{"compound": "cubic Pt₂ZrSc", "space_group": "Fm3̄m", "method": "r2SCAN", "enthalpy of formation [eV atom⁻¹]": -1.14}
{"compound": "rhombohedral HfYN₂", "space_group": "R3̄m", "method": "PBEsol", "magnetic moment per atom [μB per atom]": 0.00}
{"compound": "monoclinic MoBi₂₃As₈Te₂₄", "space_group": "Cm", "method": "r2SCAN+rVV10", "magnetic moment per atom [μB per atom]": 0.00}
{"compound": "tetragonal Rh₄CoGe₂", "space_group": "P4/mmm", "method": "r2SCAN", "enthalpy of formation [eV atom⁻¹]": -0.36}
{"compound": "tetragonal Pd₆LaCa", "space_group": "P4/mmm", "method": "r2SCAN", "density [g/cc]": 9.51, "decomposition energy (negative if stable) [meV atom⁻¹]": 38, "cohesive energy [eV atom⁻¹]": 4.50, "N(EF) [per eV per atom]": 0.51}
{"compound": "orthorhombic HfCrCuS₄", "space_group": "Imma", "method": "r2SCAN", "bulk modulus K [GPa]": 92}
{"compound": "orthorhombic SnMg₃₀Se₃₂", "space_group": "Amm2", "method": "r2SCAN+rVV10", "enthalpy of formation [eV atom⁻¹]": -1.40}
{"compound": "monoclinic Mg₃Se₂S", "space_group": "Cc", "method": "HSEsol", "enthalpy of formation [eV atom⁻¹]": -1.46}
{"compound": "orthorhombic Ta₂Ti₇O₇N₂", "space_group": "Amm2", "system": "(102) facet", "method": "r2SCAN", "γ_surf [J m-2]": 2.17}
{"compound": "rhombohedral Ga₃Na₃Te₂O₁₂", "space_group": "R3̄c", "method": "r2SCAN", "mean atomic volume [A^3/atom]": 13.6}
{"compound": "orthorhombic Mg₆Sb₂Te₃", "space_group": "Imm2", "method": "the study of doping limits (r2SCAN+rVV10, against HSE06's band edges)", "p-type dopability limit above the valence band edge [eV]": 0.44, "n-type dopability limit below the conduction-band minimum (CBM) [eV]": 0.62, "min(n-type doping limit below CBM, p-type doping limit above VBM) [eV]": 0.44}
{"compound": "triclinic ReNb₃AgY₁₁O₂₈", "space_group": "P1", "method": "HSE06", "enthalpy of formation [eV atom⁻¹]": -3.17}
{"compound": "tetragonal ordered Ba₀.₅Sr₀.₅Te", "space_group": "P4/mmm", "method": "r2SCAN+rVV10", "modulus of elasticity in shear [GPa]": 20, "E [GPa]": 51}
{"compound": "SrZn2", "space_group": "Imma", "method": "r2SCAN", "mean atomic volume [A^3/atom]": 23.3, "measured": "volume = 24.28 Å³/atom (diffraction)"}
{"compound": "Sc7ZrNiCuGe6", "space_group": "P-1", "method": "r2SCAN", "mean atomic volume [A^3/atom]": 18.7}
{"compound": "rhombohedral AlGaO₃", "space_group": "R3̄", "method": "HSE06", "calculated direct band gap [eV]": 6.17, "calculated Eg^SOC [eV]": 6.04, "measured": "AlGaO3 (alloy, R-3c): band gap = 6.45 eV (film, XPS energy-loss onset)"}